First-principles data

We ran r2SCAN+U on NaCa6O6(O2) (No. 129) and found that its volume per atom is 13.4 Å3/atom.
When MgZn3Se4 (I-42m) is calculated with DFT (r2SCAN), the volume per atom is 23.6 Å3/atom.
We ran r2SCAN+rVV10 on La4Ga6O15 (No. 46) and found that its volume per atom is 13.4 Å3/atom. In the lab, it shows a volume of 13.54 Å³/atom (293 K, diffraction).
We ran r2SCAN+rVV10 on CuCdAlTe3 (Cm) and found that its volume per atom is 29.4 Å3/atom.
We ran DFT (r2SCAN) on AcRhSi3 (Cmcm) and found that its volume per atom is 19.0 Å3/atom.
When InGa3S5 (No. 1) is calculated with r2SCAN+rVV10, the volume per atom is 23.3 Å3/atom.
When LaScGe (No. 129) is calculated with DFT (r2SCAN), the volume per atom is 26.0 Å3/atom.
When NdZnAsO (No. 166) is calculated with hybrid DFT (HSE06), the volume per atom is 18.8 Å3/atom.
We ran DFT (PBEsol) on Zr12Pb5C8 (P63/mmc) and found that its volume per atom is 16.8 Å3/atom.
When Ba3H2Si2O6 (No. 166) is calculated with r2SCAN+rVV10, the volume per atom is 15.1 Å3/atom.
When MnTi2O5 (No. 55) is calculated with DFT (r2SCAN), the volume per atom is 11.1 Å3/atom.
We ran DFT (r2SCAN) on TaNb2N3 (No. 189) and found that its volume per atom is 10.8 Å3/atom.
When Zn23GaCr7TaN32 (Cm) is calculated with DFT (r2SCAN), the volume per atom is 11.4 Å3/atom.
We ran r2SCAN+rVV10 on YAcS3 (No. 62) and found that its volume per atom is 26.2 Å3/atom.
We ran DFT (PBEsol) on CeThO4 (P4/mmm) and found that its volume per atom is 13.7 Å3/atom.
When GaAl4As5 (No. 4) is calculated with r2SCAN+rVV10, the volume per atom is 22.7 Å3/atom.
We ran r2SCANh on Sr16Ti6IrTaO32 (P2/m) and found that its volume per atom is 13.7 Å3/atom.
We ran r2SCAN0 on Sr7BePt8F48 (R-3) and found that its volume per atom is 15.1 Å3/atom.
We ran DFT (r2SCAN) on ReMn3Co8Ge4 (Pm-3m) and found that its volume per atom is 11.8 Å3/atom.
We ran DFT (r2SCAN) on Ce2ZrO6 (No. 15) and found that its volume per atom is 12.9 Å3/atom.
We ran HSEsol on BaLa2O4 (No. 1) and found that its volume per atom is 19.9 Å3/atom.
When KTi17Ta3C14O10 (No. 164) is calculated with DFT (r2SCAN), the volume per atom is 11.8 Å3/atom.
We ran DFT (r2SCAN) on MoSn16Ge15Si31As (P1) and found that its volume per atom is 24.2 Å3/atom.
When LaScNi4 (No. 216) is calculated with DFT (r2SCAN), the volume per atom is 14.9 Å3/atom.
We ran r2SCAN+U on Li2Ni23O24 (P2/m) and found that its volume per atom is 9.1 Å3/atom.
We ran r2SCAN+rVV10 on Mn3SnBi (No. 62) and found that its volume per atom is 19.6 Å3/atom.
When GeSiTeSe3 (P1) is calculated with DFT (r2SCAN), the volume per atom is 29.5 Å3/atom.
We ran DFT (r2SCAN) on MgSc4N4 (I4/m) and found that its volume per atom is 12.7 Å3/atom.
When double perovskite Sr2CaWO6 (No. 14) is calculated with PBE0, the volume per atom is 13.8 Å3/atom. As measured, it has a volume of 13.84 Å³/atom (293 K, diffraction).
When CaLu5Sc5SiO18 (No. 26) is calculated with r2SCAN0, the volume per atom is 12.5 Å3/atom.
When CuAs2O4 (No. 135) is calculated with DFT (r2SCAN), the volume per atom is 14.9 Å3/atom. In the lab, CuAs2O4 (P42/mbc) shows a volume of 14.65 Å³/atom (diffraction).
When Ag3Hg2Zn2 (I4/mmm) is calculated with DFT (r2SCAN), the volume per atom is 17.9 Å3/atom.